MACE-MPA-0 (machine-learned potential) predicts that LiAgSb2O6 (R32) has a volume of 11.8 Å³/atom. PET-OMat-S+D3(BJ) (machine-learned potential) gives monoclinic Sb₂STe₂ (No. 12) a volume of 29.4 Å³/atom. PBEsol predicts that orthorhombic NbPSe (No. 71) (+1% uniaxial strain along [010]) has a volume of 17.1 Å³/atom. Experimentally, unstrained NbPSe (Immm) has a volume of 17.15 Å³/atom (diffraction). PBE+D3(BJ) gives InGaPAs (R3m) a volume of 24.5 Å³/atom. PBE gives cubic CoV₂ (No. 225) a volume of 14.3 Å³/atom. LDA gives tetragonal LiCa₂LuTi₄O₁₂ (No. 139) (at 4 GPa) a volume of 10.7 Å³/atom. PBE predicts that orthorhombic CoPtSi₂ (No. 31) has a volume of 13.6 Å³/atom. MACE-MPA-0 (machine-learned potential) gives TaTiRu2 (P4/mmm) a volume of 15.2 Å³/atom. r2SCAN gives tetragonal Sr₂ZrSnO₆ (No. 87) a volume of 13.6 Å³/atom. PBEsol+U gives wurtzite HgS (No. 186) a volume of 25.5 Å³/atom. When HgS (F-43m) is measured, the volume is 25.05 Å³/atom (diffraction). PET-OMat-S (machine-learned potential) gives orthorhombic InAlPSb (No. 25) (-1% biaxial strain in the (001) plane) a volume of 27.7 Å³/atom. PBEsol gives CsCl-type AlNi a volume of 11.7 Å³/atom. Measurements on AlNi (Pm-3m) find a volume of 11.96 Å³/atom (diffraction).